Simulation summary

Calculations on conduction electrons in ordered CdGeAs0.5P1.5 (C2, monoclinic) with r2SCAN + SOC yield a Seebeck coefficient at 900 K and a carrier concentration of 1e+18 cm⁻³ of -395 μV K⁻¹, a Seebeck coefficient at 900 K and a carrier concentration of 1e+19 cm⁻³ of -236 μV K⁻¹ and a Seebeck coefficient at 900 K and a carrier concentration of 1e+20 cm⁻³ of -182 μV K⁻¹.
With r2SCAN meta-GGA, we obtain for YMoN3 (Pmc21, orthorhombic) (600 K) a lattice thermal conductivity κ_L of an individual 100 nm crystallite along the a axis of 3.4 W/mK, a b-axis κ_ph within one 100 nm crystallite of 2.7 W/mK and a phonon thermal conductivity in the c direction inside one 100 nm grain of 2.5 W/mK.
Calculations on tetragonal SrTiO3 (I4/mcm) with r2SCAN meta-GGA yield a bulk modulus B of 186 GPa. Experimentally, SrTiO3 (perovskite, Pm-3m) has a bulk modulus of 174 GPa (isotropic aggregate).
With r2SCAN meta-GGA, we obtain for magnesium metasilicate (Pbcn, orthorhombic) (remark: without LO-TO splitting) an ω_max(Γ) of 1158 cm-1. Experiment gives MgSiO3 (R-3) a highest zone-centre phonon of 802 cm⁻¹ (powder, 293 K, Raman spectroscopy).
Calculations on Sr2La2O5 (Cmce, orthorhombic) with r2SCAN meta-GGA yield an average volume per atom of 15.9 Å³ per atom.
With r2SCAN meta-GGA, we obtain for SrBiO2(NO3) (Cm, monoclinic) a RI for light linearly polarised in the direction θ = 2° (from z), φ = 0° (from x) of 1.789, a refractive index for light polarized along the b axis of 1.844 and a RI for light linearly polarised in the direction θ = 88° (from z), φ = 180° (from x) of 1.924.
Calculations on Ba3S4I2 (C2/c, monoclinic) with HSE06 hybrid DFT yield a clamped-ion dielectric permittivity ε(∞) of 4.30, a RI of 2.07, a double refraction of 0.093, a reflectivity below the band gap of 0.122 and an electronic polarizability of 37.1 Å³ per formula unit.
Calculations on Ni3Sn4 (C2/m) with r2SCAN meta-GGA yield a percent a-axis strain at 1% volumetric strain of 0.35, a per cent change in b-axis length for a unit-cell volume change of 1 per cent of 0.32 and a percent c-axis strain at 1% volumetric strain of 0.29.